PET-OMAD-S (machine-learned potential) predicts that La2PtZnGe2 [P-6m2] has a volume per atom of 22 Å^3/atom.
PBEsol gives B1 AlAs (biaxially strained by +3% in the (001) plane) a volume per atom of 19 Å^3/atom. As measured, unstrained AlAs (F-43m) has a volume of 22.67 Å³/atom (diffraction).
PBE gives half-Heusler MgCuSn a volume per atom of 20 Å^3/atom. Measurements on it find a volume of 20.09 Å³/atom (diffraction).
AM05 gives AlN [P6$_{3}$/mmc] (optimized from the NiAs prototype) a volume per atom of 9 Å^3/atom. In the lab, AlN (P63mc) shows a volume of 10.43 Å³/atom (diffraction).
PBE gives Cd$_{2}$SSe [R$\bar{3}$m] a volume per atom of 22 Å^3/atom.
r2SCAN predicts that PbSnSTe [P4/mmm] (at 2 GPa) has a volume per atom of 29 Å^3/atom.
PBE predicts that MnTe [P6$_{3}$/mmc] (remark: not the ground state) has a volume per atom of 23 Å^3/atom. In experiments on MnTe (Fm-3m), the volume is 26.73 Å³/atom (diffraction).
PBE predicts that MoP [P6$_{3}$/mmc] has a volume per atom of 15 Å^3/atom. When MoP (P-6m2) is measured, the volume is 14.35 Å³/atom (diffraction).
MACE-MPA-0 (machine-learned potential) gives perovskite LaScO$_{3}$ a volume per atom of 14 Å^3/atom. Experimentally, LaScO3 (Pnma) has a volume of 13.31 Å³/atom (diffraction).
PET-OMat-S+D3(BJ) (machine-learned potential) gives TiSiC$_{2}$ [R3m] (biaxially strained by +1.5% in the (0001) plane) a volume per atom of 12 Å^3/atom.
PBEsol gives AsGa$_{2}$AlN$_{4}$ [P$\bar{4}$m2] (at 6 GPa) a volume per atom of 12 Å^3/atom.
Stillinger-Weber (force field) gives CdZnSSe [P3m1] (biaxially strained by -2% in the (0001) plane) a volume per atom of 23 Å^3/atom.
MACE-MPA-0 (machine-learned potential) gives EuPtAlZn2 [Imm2] a volume per atom of 20 Å^3/atom.
PBEsol predicts that Hf4CN [I-4m2] (-1.5% biaxial strain in the (001) plane) has a volume per atom of 15 Å^3/atom.
SevenNet-l3i5 (machine-learned potential) gives Ga$_{8}$P$_{7}$As [R3] (biaxially strained by -1% in the (0001) plane) a volume per atom of 19 Å^3/atom.
GFN1-xTB (tight binding) predicts that SnGeSi [Pmm2] (uniaxial strain ∥ [001]: -0.75%) has a volume per atom of 26 Å^3/atom.
PBEsol gives alpha-quartz GeO2 [P3221] (+0.75% uniaxial strain along [1-100]) a volume per atom of 14 Å^3/atom. Measurements on unstrained GeO2 (P3221) find a volume of 13.53 Å³/atom (diffraction).
PBE predicts that Co$_{7}$Ir$_{3}$ [P3m1] has a volume per atom of 12 Å^3/atom.
rev-vdW-DF2 gives In$_{3}$AlB$_{2}$N$_{6}$ [Amm2] a volume per atom of 14 Å^3/atom.
LDA gives RhCo [Pm$\bar{3}$m] (remark: not the ground state) a volume per atom of 12 Å^3/atom.
GFN1-xTB (tight binding) gives GeSi4C5 [R3m] a volume per atom of 11 Å^3/atom.
PBE gives ZnGeN$_{2}$ [P3m1] a volume per atom of 12 Å^3/atom. When ZnGeN2 (Pna21) is measured, the volume is 11.40 Å³/atom (diffraction).
PBE gives GeZnO2 [P3m1] a volume per atom of 16 Å^3/atom.
r2SCAN gives wurtzite ZnTe [P6$_{3}$mc] a volume per atom of 29 Å^3/atom. In experiments on it, the volume is 27.59 Å³/atom (diffraction).
rSCAN gives AuCu3-type LuGa$_{3}$ a volume per atom of 18 Å^3/atom. Experiment gives it a volume of 18.11 Å³/atom (diffraction).
PBE gives 2H-SiC (biaxially strained by -1% in the (0001) plane) a volume per atom of 10 Å^3/atom. Experiment gives unstrained SiC (P63mc) a volume of 10.34 Å³/atom (diffraction).
PET-OMAD-S (machine-learned potential) predicts that Ti$_{5}$Ge$_{3}$ [P6$_{3}$/mcm] (uniaxial strain ∥ [1$\bar{1}$00]: -3%) has a volume per atom of 15 Å^3/atom. As measured, unstrained Ti5Ge3 (P63/mcm) has a volume of 16.06 Å³/atom (diffraction).
LAK gives diamond cubic Pb a volume per atom of 47 Å^3/atom. In the lab, Pb (Fm-3m) shows a volume of 30.33 Å³/atom (diffraction).
LDA gives rock-salt TaC [Fm-3m] a volume per atom of 11 Å^3/atom. Measurements on TaC (Fm-3m) find a volume of 11.04 Å³/atom (diffraction).
SevenNet-0 (machine-learned potential) gives Fe2PtPd [I4/mmm] a volume per atom of 14 Å^3/atom.
PBE predicts that Ga2PAs [P3m1] has a volume per atom of 22 Å^3/atom.
PBE gives Fe$_{2}$Co$_{3}$Ni$_{3}$ [Pmmm] a volume per atom of 11 Å^3/atom.